Simulation summary

formula	symmetry	case	theory	result	lab value
monoclinic C3Si5	Cm, monoclinic	-	DFT (PBEsol)	cell length a 10.65 Å; b 3.187 Å; unit-cell edge length c 5.979 Å; ρ_calc 2.919 g cm⁻³; mean distance to the closest neighbouring atom 1.848 Å; conventional unit cell angle β 98.54 °	-
CrSBr	Pmmn	-	rev-vdW-DF2	cell length a 3.522 Å; b 4.708 Å; unit-cell edge length c 7.978 Å; ρ_calc 4.116 g cm⁻³; mean distance to the closest neighbouring atom 2.422 Å; average spacing between neighboring layers 7.978 Å	a = 3.503, b = 4.763, c = 7.963 Å (single crystal, 294 K, single-crystal X-ray diffraction, on the paper's own axes), density 4.148 g/cm³ (single crystal, 100 K, X-ray density, single-crystal X-ray diffraction)
orthorhombic AlInN4Sc2	Pmm2, orthorhombic	-	r2SCAN meta-GGA	cell length a 3.147 Å; b 4.496 Å; unit-cell edge length c 6.258 Å	-
trigonal Ge2SSe3	P3m1, trigonal	-	PBE+D3(BJ)	cell length a 3.549 Å; unit-cell edge length c 11.85 Å	-
AlBMo MAB phase	Cmcm, orthorhombic	Ga atom occupying an Al lattice site, 25% Ga-doped	r2SCAN meta-GGA	cell length a 3.216 Å; b 13.90 Å; unit-cell edge length c 3.104 Å; mean nearest-neighbor distance dNN of the dopant site 2.340 Å; relative variation of the volume per atom 0.006 %	-
hexagonal MoSeTe	P-6m2, hexagonal	P atom occupying a Se lattice site, biaxial ε∥ = -2.4% on (0001), 12.5% P	rev-vdW-DF2	cell length a 3.334 Å; unit-cell edge length c 13.46 Å; mean distance between the dopant and its 3 nearest neighbours 2.425 Å; relative variation of the volume per atom -1.824 %	-
AlP	I-4m2	Si substituting for P, under -0.8% of biaxial strain in the (001) plane, 1 in 27	DFT (PBE)	cell length a 3.866 Å; unit-cell edge length c 5.587 Å; mean distance between the dopant and its 4 nearest neighbours 2.430 Å; relative variation of the volume per atom 0.576 %	-
cubic As3Ga4Sb	P-43m, cubic	-	DFT (PBE)	cell length a 5.883 Å	-
orthorhombic CoNi3Si8	Pmmm, orthorhombic	As atom occupying a Si lattice site (next to 2 Co, 2 Ni and 6 Si), 12.5% As-doped	DFT (PBEsol)	cell length a 3.835 Å; b 5.387 Å; unit-cell edge length c 7.706 Å; mean distance between the dopant and its 10 nearest neighbours 2.598 Å; relative variation of the volume per atom 3.628 %	-
C15 NbCr2	Fd-3m	Ti substituting for Nb, 1 in 8	DFT (PBE)	cell length a 6.932 Å; mean distance between the dopant and its 16 nearest neighbours 2.892 Å; relative variation of the volume per atom -0.478 %	-
LiIO3	P63	-	DFT (PBE)	cell length a 5.521 Å; unit-cell edge length c 5.279 Å	a = 5.482, c = 5.171 Å (α, 298 K)
orthorhombic AlGa2InSb4	Pmm2, orthorhombic	-	r2SCAN meta-GGA	cell length a 4.416 Å; b 4.420 Å; unit-cell edge length c 12.50 Å	-
trigonal Pb3SSeTe	P3m1, trigonal	P atom occupying a Te lattice site, 1-in-4 replacement	DFT (PBE)	cell length a 4.374 Å; unit-cell edge length c 10.83 Å; mean distance between the dopant and its 6 nearest neighbours 3.011 Å; relative variation of the volume per atom -2.565 %	-
monoclinic AlGa2Sb3	Cm, monoclinic	Te atom occupying a Sb lattice site (site 3 of 6), 8.33% Te-doped	r2SCAN meta-GGA	cell length a 22.61 Å; b 4.370 Å; unit-cell edge length c 7.605 Å; mean distance between the dopant and its 4 nearest neighbours 2.774 Å; relative variation of the volume per atom 1.557 %	-
monoclinic GeSi5	Cm, monoclinic	As atom occupying a Si lattice site (site 1 of 10), 1-in-30 replacement	r2SCAN meta-GGA	cell length a 10.75 Å; b 3.898 Å; unit-cell edge length c 12.66 Å; mean distance between the dopant and its 4 nearest neighbours 2.441 Å; relative variation of the volume per atom 0.293 %	-
cubic RuSi2	Fm-3m, cubic	-	DFT (PBEsol)	cell length a 5.629 Å; ρ_calc 5.857 g cm⁻³; mean distance to the closest neighbouring atom 2.437 Å; average distance from Ru to its 8 nearest neighbors 2.437 Å	-
monoclinic B4CoFeNi2	Pm, monoclinic	Mn atom occupying a Fe lattice site, 1-in-4 replacement	DFT-LDA	cell length a 3.864 Å; b 2.980 Å; unit-cell edge length c 5.216 Å; mean distance between the dopant and its 7 nearest neighbours 2.069 Å; relative variation of the volume per atom 0.174 %	-
orthorhombic MoSe8W3	Pmm2, orthorhombic	As atom occupying a Se lattice site (site 1 of 4), 1-in-16 replacement	PBE+D3(BJ)	cell length a 3.289 Å; b 12.59 Å; unit-cell edge length c 5.698 Å; mean distance between the dopant and its 3 nearest neighbours 2.529 Å; relative variation of the volume per atom -0.845 %	-
titanium dioxide-II	-	Nb atom occupying a Ti lattice site, 12.5% Nb-doped	DFT (PBE)	cell length a 4.615 Å; b 5.594 Å; unit-cell edge length c 4.975 Å; mean distance between the dopant and its 6 nearest neighbours 2.005 Å; relative variation of the volume per atom 1.943 %	-
rhombohedral C2HfSi	R3m, rhombohedral	-	DFT (PBEsol)	cell length a 3.281 Å; unit-cell edge length c 16.68 Å; ρ_calc 7.384 g cm⁻³; mean distance to the closest neighbouring atom 1.964 Å; shortest interatomic distance 1.891 Å	-
triclinic NNbO7TaY2	P1, triclinic	pair in the middle configuration	DFT (PBEsol)	cell length a 6.661 Å; b 6.716 Å; unit-cell edge length c 6.957 Å; d_min(N–N) 3.292 Å	-
monoclinic AlAsGaSb	Cm, monoclinic	-	DFT (PBEsol)	cell length a 13.81 Å; b 4.174 Å; unit-cell edge length c 7.233 Å; ρ_calc 4.745 g cm⁻³; mean distance to the closest neighbouring atom 2.507 Å; conventional unit cell angle β 100.1 °	-
monoclinic Sb4Se3Te3	C2/m, monoclinic	-	PBE+D3(BJ)	cell length a 19.88 Å; b 4.143 Å; unit-cell edge length c 7.134 Å; ρ_calc 6.288 g cm⁻³; mean distance to the closest neighbouring atom 2.882 Å; conventional unit cell angle β 95.85 °	-
rock-salt sodium bromide	Fm-3m, cubic	-	DFT (PBEsol)	cell length a 5.931 Å	a = 5.974 Å (rock salt, 298 K)
orthorhombic Si8TaW3	Fmmm, orthorhombic	Ga atom occupying a Si lattice site (next to 5 Si and 5 W), 1-in-16 replacement	DFT (PBE)	cell length a 6.486 Å; b 6.498 Å; unit-cell edge length c 15.99 Å; mean distance between the dopant and its 10 nearest neighbours 2.674 Å; relative variation of the volume per atom 0.830 %	-
Ta2VCN2	Amm2	-	DFT-LDA	cell length a 2.866 Å; b 8.923 Å; unit-cell edge length c 5.047 Å; ρ_calc 11.65 g cm⁻³; mean distance to the closest neighbouring atom 1.985 Å; shortest interatomic distance 1.901 Å	-
trigonal AlGa5N6	P31m, trigonal	C atom occupying a N lattice site (site 3 of 3), 5.56% C-doped	r2SCAN meta-GGA	cell length a 5.501 Å; unit-cell edge length c 5.194 Å; mean distance between the dopant and its 4 nearest neighbours 1.958 Å; relative variation of the volume per atom 0.762 %	-
Hf3Zr2N5	R-3m	Sc substituting for Zr, 25% Sc	DFT (PBEsol)	cell length a 3.190 Å; unit-cell edge length c 39.14 Å; mean distance between the dopant and its 6 nearest neighbours 2.258 Å; relative variation of the volume per atom -0.594 %	-
orthorhombic copper selenate (CuSeO4)	Cmcm, orthorhombic	-	DFT (PBEsol)	cell length a 5.495 Å; b 8.039 Å; unit-cell edge length c 6.482 Å; ρ_calc 4.790 g cm⁻³; mean distance to the closest neighbouring atom 1.721 Å; average distance from Se to its 4 nearest neighbors 1.682 Å	-
orthorhombic Al4NbTi	Amm2, orthorhombic	-	DFT (PBE)	cell length a 3.792 Å; b 3.924 Å; unit-cell edge length c 13.21 Å; ρ_calc 4.200 g cm⁻³; mean distance to the closest neighbouring atom 2.730 Å; shortest interatomic distance 2.729 Å	-
monoclinic hafnium titanate (HfTiO4)	P21/m, monoclinic	-	DFT (PBEsol)	cell length a 6.174 Å; b 3.848 Å; unit-cell edge length c 9.275 Å	-
trigonal AlGaN2	P3m1, trigonal	-	DFT (PBEsol)	cell length a 3.149 Å; unit-cell edge length c 10.19 Å	-